Computed values

Q: What does DFT-PBEsol give for IrRu (P-3m1, no. 164)?
A: The bulk modulus is 371 GPa.

When PbTe (Fm-3m) is measured, the bulk modulus is 45.6 GPa (rock salt, 0 K, ultrasonic wave velocity in single crystal).
Task: estimate the GFN1-xTB (tight binding) result for rock-salt PbTe (Fm-3m).
Answer: bulk modulus 98 GPa

When HfB2 (P6/mmm) at ambient pressure is measured, the bulk modulus is 210 GPa (298 K, derived from measured Young's and shear moduli; common value for TiB2, ZrB2 and HfB2).
Task: estimate the DFT-PBEsol result for AlB2-type hafnium diboride (P6/mmm, no. 191) (at 2.5 GPa).
Answer: bulk modulus 274 GPa

Q: What does DFT-PBEsol give for ordered AlAs0.75Sb0.25 (I-42m, no. 121)?
A: The bulk modulus is 67 GPa.

When CaTe (Fm-3m) is measured, the bulk modulus is 41.8 GPa (high-pressure X-ray diffraction).
Q: What does DFT-PBEsol give for rock-salt calcium telluride (Fm-3m, no. 225) ((111) plane strained biaxially by -1%)?
A: The bulk modulus is 43 GPa.

When Ti3AlC (Pm-3m) is measured, the bulk modulus is 140.4 GPa (powder).
Task: estimate the DFT-PBEsol result for Ti3AlC (Pm-3m).
Answer: bulk modulus 163 GPa

Task: estimate the DFT-PBEsol result for O3-NaRhO2 (R-3m) (+1% biaxial strain in the (0001) plane).
Answer: bulk modulus 123 GPa

Q: What does PET-OMAD-S (machine-learned potential) give for Ge3Na (Pm-3m, no. 221)?
A: The bulk modulus is 52 GPa.

As measured, In (I4/mmm) has a bulk modulus of 41.1 GPa (300 K).
Q: What does PET-OMAD-S (machine-learned potential) give for bct indium (remark: doubtful: it relaxed to a cell whose proportions differ from the given one's by over 8%)?
A: The bulk modulus is 42 GPa.

Task: estimate the DFT-PBEsol result for AlGa2N3 (I-4m2, no. 119) ((001) plane strained biaxially by -0.5%).
Answer: bulk modulus 198 GPa

Experimentally, AlN (wurtzite, P63mc) at ambient pressure has a bulk modulus of 202 GPa.
Q: What does DFT-PBEsol give for aluminum nitride (AlN) (at 3 GPa)?
A: The bulk modulus is 214 GPa.

As measured, CdS (P63mc) has a bulk modulus of 59 GPa (hexagonal, 293 K, polycrystal average from single-crystal data).
Task: estimate the DFT-PBE result for hexagonal cadmium sulfide.
Answer: bulk modulus 54 GPa

Q: What does DFT-PBEsol give for RhCuAl2 (P4/mmm)?
A: The bulk modulus is 166 GPa.

Q: What does revPBE give for AgCuSn2 (P-3m1, no. 164)?
A: The bulk modulus is 59 GPa.

Task: estimate the Stillinger-Weber (force field) result for CdHgSeTe (P3m1).
Answer: bulk modulus 47 GPa

Task: estimate the SevenNet-l3i5 (machine-learned potential) result for CuIrW2 (Pmm2, no. 25).
Answer: bulk modulus 284 GPa